compound & space group & case & expt. & functional & remark & volume [Å^3/atom] \\
\hline
yttrium chromite (YCrO$_{3}$) & Pnma, orthorhombic & +1.6% strain applied along the [100] axis & - & PET-OMat-S (machine-learned potential) & not the ground state & 11 \\
Hg3 Pb1 S2 Se2 & Fmm2, orthorhombic & - & - & DFT-r2SCAN & - & 30 \\
Fe2 Mn1 Sn1 & P4/mmm, tetragonal & - & - & DFT-PBEsol & - & 13 \\
Ge4 Pd3 Sr2 Zn1 & P$\bar{4}$m2, tetragonal & +0.5% strain applied along the [001] axis & - & r2SCAN+SOC & - & 20 \\
CeLi2Zn3 & P6/mmm & - & - & MACE-MPA-0 (machine-learned potential) & - & 18 \\
Ge10 Pb1 Sn5 & P3m1, trigonal & - & - & MACE-MPA-0 (machine-learned potential) & - & 28 \\
MoGeO4 & P-421m & - & - & DFT-r2SCAN & - & 10 \\
NiAs-type cobalt arsenide & - & - & CoAs (Cmcm): volume 13.43 Å³/atom (diffraction) & DFT (LDA) & - & 13 \\
Cu2 Mg3 Pt3 & Immm, orthorhombic & - & - & DFT-r2SCAN & - & 15 \\
Sn3S & Pmm2 & - & - & rMS-RPBEl & - & 27 \\
Co1 Fe4 Ni2 Pd1 & I4/mmm, tetragonal & - & - & DFT-PBEsol & - & 11 \\
C1 Mo2 Zn1 & R$\bar{3}$m, rhombohedral & - & - & DFT-PBEsol & - & 13 \\